When ordered Hf0.5Ti0.5O2 (I4_1/a) is calculated with PET-OMAD-S (machine-learned potential), the volume per atom is 10.4 Å³ per atom. When NbTiN2 (P4/mmm) (under uniaxial strain of +1.6% in the [001] direction) is calculated with MACE-MPA-0 (machine-learned potential), the volume per atom is 10.4 Å³ per atom. When W2MoReS8 (P-6m2) (at 1.5 GPa) is calculated with rev-vdW-DF2, the volume per atom is 17.4 Å³ per atom. We ran PET-OMat-S (machine-learned potential) on ordered Sn0.5Ge0.5Se (R-3m) (-1.5% (11-20) biaxial strain) and found that its volume per atom is 24.7 Å³ per atom. We ran PBE on LaZnGa (P-6m2) and found that its volume per atom is 23.5 Å³ per atom. We ran PBE on Zn5Ge (R32) and found that its volume per atom is 17.1 Å³ per atom. We ran PBE on SnPbSrBaO6 (P3m1) and found that its volume per atom is 19.2 Å³ per atom. We ran LDA on ordered Ge1.5Si0.5C (P3m1) and found that its volume per atom is 14.6 Å³ per atom. We ran PBE on Hg2AsCl (R3m) and found that its volume per atom is 32.3 Å³ per atom. When hexagonal GST-147 (P-3m1) (-2.4% (0001) biaxial strain) is calculated with r2SCAN+rVV10, the volume per atom is 31.1 Å³ per atom. We ran PBEsol on Al2PSb (P4/mmm) and found that its volume per atom is 19.8 Å³ per atom. When Ag2Se (silver selenide) (Cmce) is calculated with r2SCAN (remark: doubtful: it relaxed to a cell whose proportions differ from the given one's by over 8%), the volume per atom is 20.7 Å³ per atom. In the lab, Ag2Se (P212121) shows a volume of 19.80 Å³/atom (diffraction). We ran PBE+U on CrFeRbF6 (Imma) and found that its volume per atom is 16.2 Å³ per atom. When ZrCrN2 (P4/mmm) is calculated with PBEsol, the volume per atom is 10.5 Å³ per atom. We ran PET-OMat-S (machine-learned potential) on ordered InAs0.5Sb0.5 (C222) (under uniaxial strain of -0.5% in the [100] direction) and found that its volume per atom is 25.8 Å³ per atom. When NbMoN2 (P-3m1) (+2% biaxial strain in the (11-20) plane) is calculated with PET-OMAD-S (machine-learned potential), the volume per atom is 10.5 Å³ per atom. When Ga2Cu2SSe3 (C2) is calculated with LDA, the volume per atom is 20.1 Å³ per atom. We ran r2SCAN on Sn2LaKO6 (P4/mmm) (relaxed from the Cm phase) and found that its volume per atom is 13.4 Å³ per atom. We ran PBE+D3(BJ) on Hf2SSe3 (P-3m1) (P-3m1 order with 12% unlike pairs) and found that its volume per atom is 23.5 Å³ per atom. We ran MACE-MPA-0 (machine-learned potential) on RuZrAs (P-62m) and found that its volume per atom is 16.6 Å³ per atom. We ran rev-vdW-DF2 on PbInTe (R-3m) (at 3 GPa) and found that its volume per atom is 34.8 Å³ per atom. When ordered NbAs0.125P0.875 (C2) (under uniaxial strain of +1.5% in the [100] direction) is calculated with PBE, the volume per atom is 16.3 Å³ per atom. We ran PBEsol on Be2HgCdS4 (P3m1) (under uniaxial strain of -0.75% in the [0001] direction) and found that its volume per atom is 19.2 Å³ per atom. We ran PBE on α-silicon nitride (P31c) (under uniaxial strain of +2.4% in the [0001] direction) and found that its volume per atom is 10.8 Å³ per atom. Experiment gives unstrained Si3N4 (P31c) a volume of 10.49 Å³/atom (diffraction).